With PET-OMAD-S (machine-learned potential), we obtain for the (010) surface of La8AgCu2 [C2/m] (7.7 Å film) an E$_{surf}$ of 0.7 J m-2.
With DFT-r2SCAN, we obtain for CsIn$_{3}$ [I-4m2] a unit cell dimension a of 7.126 Å and a lattice parameter c of 16.92 Å. In experiments on it, a = 7.047, c = 16.803 Å (diffraction).
With MACE-MPA-0 (machine-learned potential), we obtain for Ni substituting for Ag (next to 9 Ag and 3 Cu) in Ag2Cu5Al5 [P3m1] (1 in 8) a substitution energy E$_{sub}$ of 0.4 eV.
With LDA+U, we obtain for CdVO3 [P-1] a mean atomic volume of 13 Å³ per atom. Measurements on CdVO3 (Pnma) find a volume of 13.39 Å³/atom (diffraction).
Calculations on Bi substituting for Sn in Pt2Sn3 [R-3c] (1 in 18) with DFT-PBEsol yield a N(E) within ~0.4 eV of E$_{F}$ of 0.408 states/eV per atom.
Calculations on N$_{2}$SeTh$_{2}$(11-20) surface [P-3m1] (t$_{film}$ = 4.0 Å) with DFT-HSE06 yield an IP of 4.6 eV.
With DFT-HSE06, we obtain for Al$_{5}$CoPd$_{4}$ [P4/mmm] (remark: doubtful: it includes the strain energy of another functional's geometry) a formation energy per atom of -0.9 eV atom⁻¹.
With DFT-r2SCAN, we obtain for the (11-20) surface of Ta4Mo3 [R3m] (6.8 Å film) an E$_{surf}$ of 2.9 J m-2.
With DFT-r2SCAN, we obtain for Ru5Co7 [P3m1] a unit cell dimension a of 2.620 Å and a lattice parameter c of 24.41 Å.
With r2SCAN+SOC, we obtain for Mg9InSn2 [P4/mmm] a N(E) within ~0.4 eV of E$_{F}$ of 0.362 states/eV per atom.
Calculations on AuNb [Cmme] with DFT-PBEsol yield a N(E) within ~0.4 eV of E$_{F}$ of 0.614 states/eV per atom.
With revTPSS, we obtain for FH$_{5}$Rb$_{2}$Si(1 0 0) surface [I4mm] (t$_{film}$ = 11.4 Å) an IP of 4.6 eV.